At the PET-OMat-S (machine-learned potential) level, OsRuN4 (P2/m) (1 + 1 superlattice) shows a G$_H$ of 170.9 GPa, an aggregate Young's modulus Y (VRH) of 433.4 GPa, a frequency of the highest optical mode at Γ in the computed cell of 968.0 cm-1, a Poisson's ratio from the Hill-averaged bulk and shear moduli of 0.268, a longitudinal wave velocity of the polycrystalline aggregate of 7.171 km/s and a polycrystalline transverse sound velocity of 4.039 km/s.
According to MACE-MPA-0 (machine-learned potential), Mg$_2$Ca$_2$EuSrP$_2$As$_2$ (Cm, no. 8) ((1+1) SL) has a Debye temperature Θ$_D$ from the average sound velocity of 311.9 K.
At the EAM (force field) level, WFe$_3$ intermetallic (Cmcm, no. 63) shows a G$_H$ of 96.05 GPa, an aggregate Young's modulus Y (VRH) of 252.3 GPa, a frequency of the highest optical mode at Γ in the computed cell of 307.8 cm-1, a Poisson's ratio from the Hill-averaged bulk and shear moduli of 0.314, a longitudinal wave velocity of the polycrystalline aggregate of 5.498 km/s and a polycrystalline transverse sound velocity of 2.865 km/s.
According to PET-MAD-S 1.6 (machine-learned potential), the strontium magnesium phosphide SrMg$_2$P$_2$ (I4/mmm, no. 139) has an E$_f$ of -1.0 eV per atom.
At the SevenNet-l3i5 (machine-learned potential) level, Sc$_4$Au$_2$TlCd intermetallic (P4/mmm, no. 123) ((2+2) SL) shows an E$_f$ of -0.6 eV per atom.
According to r²SCAN, Si$_2$SnGe (P$\bar{4}$m2, no. 115) ((2+2) SL) has a mean atomic volume of 24 Å³ per atom.
At the HSE06 level, LaBrClI (Pm, no. 6) ((1+1) SL) shows a harmonic average of the effective mass of holes over crystal directions of 1.282 mₑ.
According to r²SCAN, the titanium oxide TiO (P$\bar{6}$2m, no. 189) has a lattice constant a of 4.988 Å, a c of 2.875 Å, a D$_{calc}$ of 5.136 g/cm^3, a mean nearest-neighbor separation of 2.012 Å and a mean nearest-neighbour (NN) distance of oxygen for a coordination number of 5 of 2.075 Å. When it is measured, a = 4.994, c = 2.877 Å (single crystal, X-ray diffraction). When TiO (NaCl type, Fm-3m) is measured, the density is 4.93 g/cm³ (vacancies on both sublattices).
At the PBEsol+DMFT level, the nickel nitride Ni$_8$N (Fm$\bar{3}$m, no. 225) shows a largest persistent d-electron local moment in the paramagnet of 0.551 μB, a largest instantaneous d-shell magnetic moment of 1.060 μB and a quasi-particle mass in units of the bare band mass of 2.396.
At the PBEsol level, V$_2$MnAl intermetallic (P4$_2$/mmc, no. 131) shows an electronic DOS in a window of about ±0.4 eV centered on the Fermi energy of 0.819 states/eV per atom.
At the PBEsol level, the lanthanum platinum germanide LaPtGe$_2$ (Cmcm, no. 63) shows an electronic DOS in a window of about ±0.4 eV centered on the Fermi energy of 0.377 states/eV per atom.
According to PBEsol, NpAl$_2$ intermetallic (P6/mmm, no. 191) has an E$_f$ of 0.0 eV per atom.